DFT results

We ran GGA-PBEsol on GeTiO4 [Cmmm] (remark: without LO-TO splitting) and found that its highest-frequency Γ mode without LO–TO splitting is 799 1/cm.
We ran SevenNet-0 (machine-learned potential) on a sheet of SnS (remark: without LO-TO splitting) and found that its highest-frequency Γ mode without LO–TO splitting is 239 1/cm.
When Mg₂GaAl₃O₈ [C2/m, monoclinic] is calculated with MACE-MPA-0 (machine-learned potential) (remark: without LO-TO splitting), the highest-frequency Γ mode without LO–TO splitting is 721 1/cm.
We ran GGA-PBE on D03 triiron silicide (remark: without LO-TO splitting) and found that its highest-frequency Γ mode without LO–TO splitting is 333 1/cm.
When TiTaCSi [R3m] is calculated with MACE-MPA-0 (machine-learned potential) (remark: without LO-TO splitting), the highest-frequency Γ mode without LO–TO splitting is 547 1/cm.
When aluminium nitride [P6₃mc, hexagonal] (on the lattice of NbN) is calculated with r²SCAN (remark: without LO-TO splitting), the highest-frequency Γ mode without LO–TO splitting is 706 1/cm. Experiment gives AlN (F-43m) a highest zone-centre phonon of 646 cm⁻¹ (film, infrared spectroscopic ellipsometry).
We ran GGA-PBEsol on TiTa₂ [Fd3̄m, cubic] (remark: without LO-TO splitting) and found that its highest-frequency Γ mode without LO–TO splitting is 262 1/cm.
We ran SevenNet-0 (machine-learned potential) on brookite titanium(IV) oxide [Pbca, orthorhombic] (+3% biaxial strain in the (100) plane, other dimensions held) (remark: without LO-TO splitting) and found that its highest-frequency Γ mode without LO–TO splitting is 768 1/cm. When unstrained TiO2 (rutile, P42/mnm) is measured, the highest zone-centre phonon is 826 cm⁻¹ (B2g, highest Raman-active mode).
When GeYSbS₄ [I4̄m2, tetragonal] is calculated with SevenNet-l3i5 (machine-learned potential) (remark: without LO-TO splitting), the highest-frequency Γ mode without LO–TO splitting is 246 1/cm.
When SiSSe [P3m1, trigonal] (on the lattice of GeSSe) is calculated with PET-OMat-S+D3(BJ) (machine-learned potential) (remark: without LO-TO splitting), the highest-frequency Γ mode without LO–TO splitting is 481 1/cm.
When cubic gallium monoarsenide is calculated with GGA-PBE (remark: without LO-TO splitting), the highest-frequency Γ mode without LO–TO splitting is 250 1/cm. Measurements on it find a highest zone-centre phonon of 269 cm⁻¹ (far-infrared ellipsometry).
We ran PBE+D3(BJ) on ordered Ge₀.₅Si₀.₅O₂ [Cmmm, orthorhombic] (remark: without LO-TO splitting) and found that its highest-frequency Γ mode without LO–TO splitting is 861 1/cm.